According to GGA-PBE, C3N4Ti7 (space group I4mm, No. 107) has a calculated band gap of 0.00 eV.
At the PBE+D3(BJ) level, ordered Zr0.5Ti0.5Se2 (space group P2/m, No. 10) (-1.5% biaxial strain in the (100) plane) shows a volume of 21.9 Å³ per atom. As measured, unstrained Zr0.5Ti0.5Se2 (P2/m) has a volume of 23.13 Å³/atom (diffraction).
According to PET-MAD-S 1.6 (machine-learned potential), Li2NbO6Ta (space group R-3, No. 148) (-1.5% uniaxial strain along [11-20]) has a volume of 10.5 Å³ per atom.
According to GGA-PBE, a nanosheet of HfSe2Te2Ti (+2% biaxial strain in its plane) has a mean distance to the nearest neighbour of 2.685 Å, a height between the outermost atoms of 3.282 Å, a shortest distance from Se to its first shell of neighbours of 2.589 Å and a longest distance from Se to its first shell of neighbours of 2.660 Å.
At the HSE06@PBE level, α-AlLiO2 (space group R-3m, No. 166) (+2.4% uniaxial strain along [1-100]) shows a calculated smallest direct gap of 7.741 eV.
According to r²SCAN, CrNbO4 (space group I-4m2, No. 119) (+1% biaxial strain in the (001) plane) has a volume of 12.1 Å³ per atom.
At the r²SCAN level, CoNi4Si10 (space group I4/mmm, No. 139) (+2% biaxial strain in the (001) plane) shows a calculated band gap of 0.00 eV.
According to r²SCAN, Al2W (space group Cmmm, No. 65) has a density of 8.792 g/cm³, a mean distance to the nearest neighbour of 2.643 Å, a lattice constant a of 4.082 Å, a lattice constant b of 11.85 Å, a lattice constant c of 3.713 Å and a mean distance from the W site to its 10 nearest neighbours of 2.723 Å.
At the AM05 level, W2Mn3Si (space group P63/mmc) shows a density of states within about 0.4 eV of the Fermi level of 1.113 states/eV per atom, a spin polarisation near the Fermi level of 30.58 % and a largest spin moment on one atom of 1.145 μB.
According to GFN1-xTB (tight binding), Pt3S2Se8Ti2 (space group P-3m1, No. 164) has a lowest optical phonon at the zone centre (negative if imaginary) of -72.50 cm⁻¹.
At the EAM (force field) level, Ti2W3 (space group Fmmm, No. 69) (-0.75% biaxial strain in the (010) plane) shows a volume of 16.4 Å³ per atom.
According to GFN1-xTB (tight binding), GeSiC2 (space group R3m) (-1% biaxial strain in the (11-20) plane) has a volume of 11.6 Å³ per atom.
At the HSEsol level, O6Si2Ti (space group C2, No. 5) shows a calculated band gap of 6.07 eV.
According to GGA-PBEsol, simple cubic Bi (started as Pm-3m) has a volume of 33.5 Å³ per atom. Measurements on Bi (R-3m) find a volume of 35.07 Å³/atom (78 K, diffraction).
According to r²SCAN+D3(BJ), ordered In0.5Ga0.5Se (space group P-6m2, No. 187) has a volume of 27.1 Å³ per atom.
According to PBEsol+D3(BJ), hcp Ag (space group P63/mmc) has a density of states within about 0.2 eV of the Fermi level of 0.282 states/eV per atom and a mean Fermi velocity of 13.03 10⁵ m/s.
According to GGA-PBEsol, Co3NiSi8 (space group C2/m, No. 12) (-1.5% biaxial strain in the (100) plane) has a density of states within about 0.4 eV of the Fermi level of 0.259 states/eV per atom, an energy relative to the unstrained cell of 6.515 meV/atom and a mean in-plane stress, positive in tension of -5.297 GPa.
At the GLLB-SC level, ordered In0.5Ga0.5N (space group P3m1, No. 156) shows a hole mass (harmonic mean over directions) of 0.318 m_e.
At the revPBE level, a nanosheet of BrNiS shows a work function of 5.32 eV.
At the DFT-LDA level, a sheet of ZrS2 (-0.75% uniaxial strain along a shortest lattice vector) shows an electron affinity of 5.56 eV.
According to PBE+D4, Br2CuLi (space group P-4m2, No. 115) has a volume of 22.2 Å³ per atom.
According to DFT-LDA, TaSn2S3Se3 (space group P3m1) (at 0.5 GPa) has a volume of 21.4 Å³ per atom.
At the r²SCAN level, Ca2FP (space group P-3m1, No. 164) (remark: doubtful) shows a hole mass (harmonic mean over directions) of 0.564 m_e.
According to PET-MAD-S 1.6 (machine-learned potential), CoCu5Ni4 (space group P-6m2, No. 187) (-0.75% biaxial strain in the (0001) plane) has a volume of 10.7 Å³ per atom.
At the GGA-PBE level, ordered In0.75Ga0.25N (space group C2/m, No. 12) shows a mean electron mass of 0.09 electron masses.
According to r²SCAN, BiKO2 (space group R-3m, No. 166) (at 2.5 GPa) has a volume of 16.9 Å³ per atom. As measured, BiKO2 (C2/c) at ambient pressure has a volume of 18.92 Å³/atom (diffraction).
At the GGA-PBEsol level, Si4Ta3Zr (space group Pmm2, No. 25) (at 6 GPa) shows a longest distance from Ta to its first shell of neighbours of 2.984 Å and a change in volume of -4.728 %.
At the PBE+D3(BJ) level, BiSbSeTe2 (space group R3m, No. 160) (+1.5% biaxial strain in the (0001) plane) (remark: without LO-TO splitting) shows a top optical phonon of 165 cm⁻¹.
At the SevenNet-0 (machine-learned potential) level, NiSi (space group Pmmn, No. 59) (+2.4% biaxial strain in the (010) plane) (remark: doubtful: it relaxed to a cell whose proportions differ from the given one's by over 8%; without LO-TO splitting) shows a top optical phonon of 391 cm⁻¹. In experiments on NiSi (Pnma), the highest zone-centre phonon is 398 cm⁻¹ (film, Raman scattering at room temperature).
At the GGA-PBE level, RuCoSi2 (space group P4/mmm) (remark: without LO-TO splitting) shows a top optical phonon of 448 cm⁻¹.
According to r²SCAN, In8SSeTe6 (space group Cmm2, No. 35) (at 1 GPa) has a calculated band gap of 0.00 eV.
At the GGA-PBE level, BiNbO4 (space group P-4m2, No. 115) (remark: doubtful) shows a mean electron mass of 0.73 electron masses.